Computed values

According to r2SCAN+rVV10, CsSn2O2F5 [Cmmm, no. 65] has an energy of formation of -2.56 eV/atom.
According to r²SCAN, Dy6Cu16Al7 [Fm-3m] has a density of 7.91 g/cm³, an energy above competing phases of -2 meV/atom and a states at Fermi level of 0.47 per eV per atom.
According to our DFT code (PBEsol), Al2O3: the α-Al2O3(0001) surface with 2 Cl and 2 H added, and 1 O removed, structure a94b56 has an energy from the start of -0.08 eV.
At the DFT code (PBE-D4) level, 2-CN-substituted Zn-based ZIF with H at ring positions 4 and 5 shows a static permittivity of 2.62, a density of 1.04 g/cm³ and a largest sphere that fits of 9.75 Å.
According to r²SCAN, ZrRhSi [Pnma, no. 62] has a density of 7.69 g/cm³, an energy above competing phases of -81 meV/atom, a cohesive energy of 6.43 eV/atom and a states at Fermi level of 0.61 per eV per atom.
At the HSE06 level, Pb2InI5 [I4/mcm, no. 140] shows a calculated least direct gap of 2.45 eV.
In the lab, Ti6Ge5 (Ibam) shows a formation enthalpy of -772 kJ/mol (give or take 0.052, by the third law with an estimated entropy, at 298 K, by Knudsen effusion mass spectrometry). According to r²SCAN, Ti6Ge5 [Ibam, no. 72] has an energy of formation of -0.71 eV/atom.
According to r²SCAN, a LaIrSi3(110) slab [I4mm, no. 107] has a work function of 4.01 eV.
According to r²SCAN, the (01-11) surface of boron phosphide (BP) [P3m1, no. 156] has a surface energy of 2.31 J/m2.
According to RPBE harmonic vibrations, the Pt-terminated Pt/Ir bilayer on Ru(0001) at 150 °C and an imposed strain ε = −2% has a M-CO stretch of atop CO of 494 cm⁻¹.
According to r²SCAN, Li2ZnS2 [P3m1, no. 156] has a net moment of 0.00 μB/atom.
According to VASP (PBE), TiN/HfO2 (1.8 nm)/SiO2 (0.7 nm) with 3 N in the oxygen plane has a threshold voltage of -0.00377 V, a log10 of the gate leakage of -2.58 A/cm² and an effective work function of 4.20 eV.
At the r²SCAN level, V2Si2O9 [Cm, no. 8] shows an energy above competing phases of 50 meV/atom.
At the r2SCAN+rVV10 level, Ba3Al2Si2 [Immm, no. 71] shows a calculated band gap of 0.00 eV.
According to r2SCAN+rVV10, Ce2H(NH2)N2 [Pm, no. 6] has a Debye mean of the sound speeds of 3.07 km/s, a highest sound speed in any direction of 5.89 km/s, a lowest sound speed in any direction of 2.23 km/s, an acoustic impedance of a polycrystal of 29.0 MRayl and a least lattice thermal conductivity at 300 K by Cahill's model of 1.01 W/(m K).
At the r²SCAN level, Na3IrCl6 [P-31c, no. 163] shows a volume of 24.1 Å³/atom.
At the r2SCAN+rVV10 level, HfGeTe [P4/nmm, no. 129] shows an energy of formation of -0.78 eV/atom.
At the r2SCAN+rVV10 level, Cu2Al2SeS3 [Pm, no. 6] shows a net moment of 0.00 μB/atom.
According to r²SCAN, Cu3PS4 [Pmn21] has an energy of formation of -0.37 eV/atom.
According to VASP (PBEsol with hybrid band edges), thallium-doped silicon grown at 900 °C with a dopant concentration of 10^15.3 cm⁻³ (remark: an upper limit) has a log10 of the compensating charge per cm³ of 12.
At the VASP (PBEsol with hybrid band edges) level, Na-doped SnSe (10^18.2 cm⁻³) grown at 310 °C with an anion share of 1 shows a log10 of the holes per cm³ of 18.30 and a supersaturation of -0.289 eV.
According to r²SCAN, TiReCoSi [F-43m, no. 216] has an energy of formation of -0.48 eV/atom.
In experiments on TiO2 (P42/mnm), the volume is 10.40 Å³/atom (diffraction). At the HSE06 level, rutile titanium dioxide [P4_2/mnm, no. 136] shows a volume of 10.3 Å³/atom.
According to VASP (r2SCAN), InP with 1.1×10¹⁵ cm⁻³ Zn at +0.6% strain (remark: the next with an even envelope) has a splitting to the next level of 27.8 meV.
At the r²SCAN level, NdNiGe [Pnma, no. 62] shows a volume of 19.1 Å³/atom.
According to our DFT code (r2SCAN), Nb-doped WS2 (10^19.6 cm⁻³) grown at 1000 °C with an anion share of 0 has a log10 of the holes per cm³ of 19.17, an acceptor level of 0.110 eV and a supersaturation of -0.408 eV.
According to PBE, the (010) surface of BaPd [Cmcm] has a work function of 2.09 eV.
At the HSE06 level, potassium germanium chloride (KGeCl3) [Pna2_1, no. 33] shows a calculated least direct gap of 3.46 eV.
According to PBE, Y3In5 [Cmcm, no. 63] has a density of 6.68 g/cm³, an energy above competing phases of -22 meV/atom, a cohesive energy of 3.52 eV/atom and a states at Fermi level of 0.54 per eV per atom.
At the r2SCAN+rVV10 level, a BaSnS3(010) slab [Pnma, no. 62] shows a surface energy of 0.63 J/m2.
According to HSE06 with charged-cell correction, 4H-SiC with aluminum and germanium doping concentrations of 10^19.6 and 10^19 cm^-3, respectively, grown at 2000 °C and anion share 1 has an acceptor level of 0.213 eV.
According to G0W0@r2SCAN, AgAlSeS [I212121] has a calculated band gap by G0W0 of 3.00 eV.